DFT results

* Mo₁₁CoSi₂₄ (space group P1): r²SCAN theoretical energy gap 0.15 eV
* K₂Mg₂ZnO₄ (space group C2/c): r²SCAN theoretical energy gap 3.06 eV
* Ba3Ti3O8 (space group C2/m): HSE06 theoretical energy gap 0.65 eV
* Hf₂TiO₆ (space group Pbcn): HSE06 theoretical energy gap 5.14 eV
* BaAg2Te2 (space group Pnma): HSE06 theoretical energy gap 1.47 eV
* Ca₁₆TiGe₁₅N₃₂ (space group I4̄), start: r²SCAN: GW (G0W0 from r2SCAN) theoretical energy gap 4.48 eV
* silver vanadium phosphorus oxide (space group C2/m): HSE06 theoretical energy gap 3.46 eV
* AsSe2 (space group C2): HSE06 theoretical energy gap 1.04 eV
* CaMg₁₂Zn₂₃O₃₆ (space group Cm): r2SCANh theoretical energy gap 2.97 eV
* InAsTe₃ (space group C2/m): HSE06 theoretical energy gap 0.85 eV
* K₂Th₂Se₅ (space group Cmcm): HSE06 theoretical energy gap 2.78 eV
* La17Sc6SbO36 (space group P1): HSE06 theoretical energy gap 4.56 eV
* Mg15NiS16 (space group I4/mmm), no spin: r2SCANh theoretical energy gap 1.31 eV
* InAl2N3 (space group Cmc21): HSE06 theoretical energy gap 3.55 eV
* Hg₂GeSe₄ (space group I4̄): HSE06 theoretical energy gap 1.24 eV; vs experimental value: band gap 1.17 eV (low-temperature tetragonal)
* Ag₂GeTeO₆ (space group R3): HSE06 theoretical energy gap 2.00 eV
* Be₁₅TiS₁₆ (space group I4̄3m): HSE06 theoretical energy gap 1.87 eV
* SrSn₃Se₄ (space group Pm): DD-r2SCANH with spin-orbit coupling theoretical energy gap 0.99 eV
* PS (space group Pbcn): r2SCAN+D4 theoretical energy gap 1.41 eV
* Gd₂O₂(SeO₄) (space group I4̄2m): HSE06 theoretical energy gap 5.56 eV
* In₅As₃Se₃ (space group Pmm2): HSE06 theoretical energy gap 0.86 eV
* keutschite (AgCu₂AsS₄): an optimally tuned hybrid with spin-orbit coupling theoretical energy gap 1.18 eV
* PbZn2GeN4 (space group Pmn21): HSE06 theoretical energy gap 1.02 eV
* hafnium titanate (space group P4̄2₁m): HSE06 theoretical energy gap 3.94 eV; vs experimental value: HfTiO4 (orthorhombic, Pbcn): optical gap 3.42 eV (film, as deposited, indirect allowed transition, XPS Hf:Ti 0.48:0.52, optical absorption)
* lead uranate (space group Pbcm): r2SCAN+rVV10 theoretical energy gap 1.62 eV
* K2ZrI6 (space group R-3): HSE06 theoretical energy gap 2.69 eV
* BaGd₂NiO₅ (space group Immm): r²SCAN theoretical energy gap 2.14 eV
* YIrCu (space group Pnma): r2SCAN+rVV10 theoretical energy gap 0.00 eV
* HoFeO3 (space group Pnma): HSE06 (remark: 4f levels left out) theoretical energy gap 3.64 eV; vs experimental value: band gap 2.07 eV (orthorhombic GdFeO3-type perovskite, powder, 300 K, UV-Vis-NIR absorption)
* CaHfN2 (space group R-3m): HSE06 theoretical energy gap 1.45 eV
* CaMg3Cu (space group Cmmm): r²SCAN theoretical energy gap 0.00 eV
* Hf7TiO16 (space group P2): DD-r2SCANH with spin-orbit coupling theoretical energy gap 5.97 eV